Pt3Se4Te2, neutral missing selenium atom (VSe) (site 1 of 4) in a sheet, 27-atom supercell, referenced to the pure elements by vdW-DF2 (remark: doubtful: it includes the strain energy of another functional's geometry) => ΔEf 1.20 eV
TeO3 (C2/m), two-dimensional crystal, 3L by N12-SX => calculated minimum direct band gap 4.645 eV, hole eff. mass (directional harmonic avg.) 4.726 m0
LaSn2Sb (P4/mmm), substitutional arsenic on the antimony site (AsSb), site fraction 1/8 by PBEsol => N(E) within ~0.4 eV of EF 0.596 states/eV per atom
ordered In0.75Al0.25P0.5As0.5 (P3m1), substitutional selenium on the arsenic site (SeAs) (next to 4 In), site fraction 1/8 by HSE06 => calculated largest spacing between adjacent energy levels near the Fermi level 1.036 eV, calculated occupied-unoccupied gap 0.000 eV
ZrGe2Si3N8 (Imm2), substitutional carbon on the nitrogen site (CN) (next to 1 Ge and 3 Si), site fraction 1/16 by LDA (remark: doubtful: it includes the strain energy of another functional's geometry) => energy of substitution 3.83 eV
Y2LuAu5 (Amm2) by r2SCAN => calculated bandgap energy 0.00 eV
α-GaBr2 (Pnna), (001)-oriented surface, 10.0 Å thick by SOGGA => calculated bandgap energy 3.16 eV
LiCl (P42/mnm) by PBEsol => atomic volume 21.0 Å^3/atom; vs experiment: LiCl (Fm-3m): volume = 17.00 Å³/atom (diffraction)
Na2PdH4 (I4/mmm), neutral Pd vacancy, 28-atom cell by r2SCAN => calculated largest spacing between adjacent energy levels near the Fermi level 1.984 eV, calculated occupied-unoccupied gap 1.984 eV
PbCdZn2Se4 (I-4), (100)-oriented surface, 12.2 Å thick by r2SCAN (remark: doubtful: the cells may differ in a second way, such as a distortion that only some of them made, so their differences needn't come from the stated change) => E_surf 0.56 J/m2
As8Te3 (C2/m), neutral missing arsenic atom (VAs) (site 3 of 4), 33-atom simulation cell, Te-rich chemical potentials by LDA (remark: doubtful: it includes the strain energy of another functional's geometry) => ΔEf 0.49 eV
Ga3BP4 (Amm2) by PET-MAD-S 1.6 (machine-learned potential) => E_form -0.26 eV/atom